According to r2SCAN, monoclinic NiRh2CoLa2 in C2/m, monoclinic (-0.8% [010] uniaxial strain) has an a of 8.945 Å, a unit-cell parameter b of 5.458 Å, a cell parameter along the c axis of 5.140 Å, a density of 9.645 g/cm3, an average nearest-neighbor distance of 2.730 Å and a shortest Co–neighbor distance in the first coordination shell of 2.570 Å.

At the r2SCAN level, spinel In2CdO4 in Fd-3m, cubic shows an a of 9.201 Å, a density of 6.925 g/cm3, an average nearest-neighbor distance of 2.188 Å and an average nearest-neighbor distance around In (CN = 6) of 2.186 Å. Experimentally, In2CdO4 (Fd-3m) has a = 9.166 Å (spinel, powder) and a density of 6.92 g/cm³ (spinel, powder).

According to r2SCAN, B20 NiSi has an a of 4.465 Å, a density of 6.476 g/cm3, an average nearest-neighbor distance of 2.334 Å, a shortest Si–neighbor distance in the first coordination shell of 2.334 Å and a maximum distance from Si to its first-shell neighbors of 2.419 Å. Experiment gives NiSi (Pnma) a density of 5.99 g/cm³.

At the r2SCAN+rVV10 level, monoclinic CoC2N2S2 in C2/m, monoclinic shows an a of 10.53 Å, a unit-cell parameter b of 3.683 Å, a cell parameter along the c axis of 6.030 Å, a density of 2.577 g/cm3, an average nearest-neighbor distance of 1.417 Å and a lattice parameter β (conventional cell) of 105.1 deg. In experiments on it, a = 10.612, b = 3.709, c = 6.14 Å (1.5 K, neutron powder diffraction, on the paper's own axes) and the density is 1.955 g/cm³.

According to r2SCAN, Rb2YScSe4 in P2/m (+2.4% uniaxial strain along [001]) has an a of 7.107 Å, a unit-cell parameter b of 4.118 Å, a cell parameter along the c axis of 8.468 Å, a density of 4.358 g/cm3, an average nearest-neighbor distance of 2.953 Å and a shortest Sc–neighbor distance in the first coordination shell of 2.776 Å.

According to r2SCAN, hexagonal InTi5 in P-62m, hexagonal ((0001) in-plane biaxial strain of +0.5%) has an a of 5.125 Å, a cell parameter along the c axis of 4.743 Å, a density of 5.451 g/cm3, an average nearest-neighbor distance of 2.916 Å, a shortest Ti–neighbor distance in the first coordination shell of 2.910 Å and a maximum distance from Ti to its first-shell neighbors of 2.978 Å.

At the r2SCAN level, cubic RuYNaH6 in F-43m, cubic ((111) in-plane biaxial strain of -0.8%) shows an a of 6.968 Å, a density of 4.300 g/cm3, an average nearest-neighbor distance of 1.863 Å, a shortest Na–neighbor distance in the first coordination shell of 2.454 Å, a maximum distance from Na to its first-shell neighbors of 2.476 Å and a lattice strain perpendicular to the (111) planes of 0.480 %.

According to r2SCAN+D3(BJ), rhombohedral Zr3S2Se4 in R3, rhombohedral has an a of 6.489 Å, a cell parameter along the c axis of 18.25 Å, a density of 4.893 g/cm3, an average nearest-neighbor distance of 2.617 Å, a shortest Zr–neighbor distance in the first coordination shell of 2.560 Å and a maximum distance from Zr to its first-shell neighbors of 2.696 Å.

At the r2SCAN level, LaTaN2S in P4mm shows an a of 3.938 Å, a cell parameter along the c axis of 5.806 Å, a density of 7.005 g/cm3 and an average nearest-neighbor distance of 2.190 Å.

According to r2SCAN, monoclinic AlGaInP3 in Cc, monoclinic has an a of 6.864 Å, a unit-cell parameter b of 11.90 Å, a cell parameter along the c axis of 6.861 Å, a density of 3.825 g/cm3, an average nearest-neighbor distance of 2.391 Å and a lattice parameter β (conventional cell) of 109.4 deg.

According to HSE06+D3, hexagonal NiO2 in P6_3mc, hexagonal has an a of 2.761 Å, a density of 4.996 g/cm3, an average nearest-neighbor distance of 1.846 Å, a shortest Ni–neighbor distance in the first coordination shell of 1.846 Å and a maximum distance from Ni to its first-shell neighbors of 1.846 Å.

At the r2SCAN level, rhombohedral Al5P2AsSb2 in R3m, rhombohedral ((0001) in-plane biaxial strain of -3%) shows an a of 3.972 Å, a cell parameter along the c axis of 51.13 Å, a density of 3.675 g/cm3, an average nearest-neighbor distance of 2.440 Å, a shortest Al–neighbor distance in the first coordination shell of 2.368 Å and a maximum distance from Al to its first-shell neighbors of 2.650 Å.

At the r2SCAN level, α-Ta2C in P-3m1 (+1.6% biaxial strain in the (11-20) plane) shows an a of 3.141 Å, a cell parameter along the c axis of 5.021 Å, a density of 14.67 g/cm3, an average nearest-neighbor distance of 2.192 Å, a shortest C–neighbor distance in the first coordination shell of 2.192 Å and a maximum distance from C to its first-shell neighbors of 2.221 Å. In experiments on unstrained Ta2C (CdI2 type (C6), P-3m1), a = 3.1, c = 4.94 Å. In experiments on unstrained Ta2C (P-3m1), the density is 15.1 g/cm³ (298 K).

At the r2SCAN level, ScAuAg in I4mm shows an a of 3.539 Å, a cell parameter along the c axis of 8.813 Å, a density of 10.53 g/cm3, an average nearest-neighbor distance of 2.871 Å, a shortest Au–neighbor distance in the first coordination shell of 2.861 Å and a maximum distance from Au to its first-shell neighbors of 3.020 Å.

At the HSE06 level, rhombohedral Cd3Mg2S4Se in R3m, rhombohedral ((10-10) in-plane biaxial strain of -1.5%) shows an a of 4.169 Å, a cell parameter along the c axis of 49.95 Å, a density of 3.993 g/cm3, an average nearest-neighbor distance of 2.498 Å, a shortest S–neighbor distance in the first coordination shell of 2.432 Å and a maximum distance from S to its first-shell neighbors of 2.538 Å.

At the HSE06 level, CuGaI4 in I-4 (at 1 GPa) shows an a of 6.134 Å, a cell parameter along the c axis of 11.44 Å, a density of 4.947 g/cm3, an average nearest-neighbor distance of 2.574 Å, a shortest Ga–neighbor distance in the first coordination shell of 2.565 Å and a maximum distance from Ga to its first-shell neighbors of 2.565 Å. Measurements on CuGaI4 (I-4) at ambient pressure find a = 6.123, c = 11.497 Å (diffraction).

According to r2SCAN, tetragonal Zn3Ni2Pd in P4/mmm, tetragonal has an a of 2.791 Å, a cell parameter along the c axis of 9.528 Å, a density of 9.398 g/cm3, an average nearest-neighbor distance of 2.508 Å and an average nearest-neighbor distance around Zn (CN = 13) of 2.650 Å.

At the r2SCAN level, stannite Cu2CdGeSe4 in I-42m shows an a of 5.774 Å, a cell parameter along the c axis of 11.08 Å, a density of 5.646 g/cm3 and an average nearest-neighbor distance of 2.440 Å. Experimentally, Cu2CdGeSe4 (I-42m) has a = 5.748, c = 11.053 Å (α, stannite type) and a density of 5.707 g/cm³ (stannite, 300 K, X-ray).

At the r2SCAN level, TiCoAl in I4mm (-1% uniaxial strain along [001]) shows an a of 2.831 Å, a cell parameter along the c axis of 10.01 Å, a density of 5.539 g/cm3, an average nearest-neighbor distance of 2.489 Å, a shortest Ti–neighbor distance in the first coordination shell of 2.528 Å and a maximum distance from Ti to its first-shell neighbors of 2.991 Å.

According to r2SCAN, tetragonal TiSiC2 in P-4m2, tetragonal (-1% [110] uniaxial strain) has an a of 3.185 Å, a cell parameter along the c axis of 4.626 Å, a density of 3.539 g/cm3, an average nearest-neighbor distance of 1.940 Å, a shortest Ti–neighbor distance in the first coordination shell of 2.028 Å and a maximum distance from Ti to its first-shell neighbors of 2.028 Å.

At the r2SCAN level, tetragonal TaCa2O4 in I4/mmm, tetragonal (pressure: 2 GPa) shows an a of 3.952 Å, a cell parameter along the c axis of 11.91 Å, a density of 5.804 g/cm3, an average nearest-neighbor distance of 2.050 Å and an average of the 9 shortest interatomic distances from the Ca site of 2.662 Å.

At the PBEsol level, rhombohedral Ga2TeSe in R-3m, rhombohedral shows an a of 3.977 Å, a cell parameter along the c axis of 19.44 Å, a density of 6.473 g/cm3, an average nearest-neighbor distance of 2.782 Å, a shortest Ga–neighbor distance in the first coordination shell of 2.753 Å and a maximum distance from Ga to its first-shell neighbors of 2.870 Å.

At the r2SCAN level, tetragonal Ca2Na2AsP in P-4m2, tetragonal shows an a of 4.835 Å, a cell parameter along the c axis of 6.840 Å, a density of 2.410 g/cm3, an average nearest-neighbor distance of 2.948 Å and an average nearest-neighbor distance around Na (CN = 4) of 2.961 Å.

At the r2SCAN level, rhombohedral BiBaO3 (-1.6% [0001] uniaxial strain) shows an a of 6.223 Å, a cell parameter along the c axis of 14.72 Å, a density of 7.957 g/cm3, an average nearest-neighbor distance of 2.262 Å, a shortest O–neighbor distance in the first coordination shell of 2.123 Å and a maximum distance from O to its first-shell neighbors of 2.295 Å. In experiments on unstrained BiBaO3 (R-3), a = 6.179, c = 15.039 Å (diffraction). In experiments on unstrained BiBaO3 (orthorhombic), the density is 7.88 g/cm³.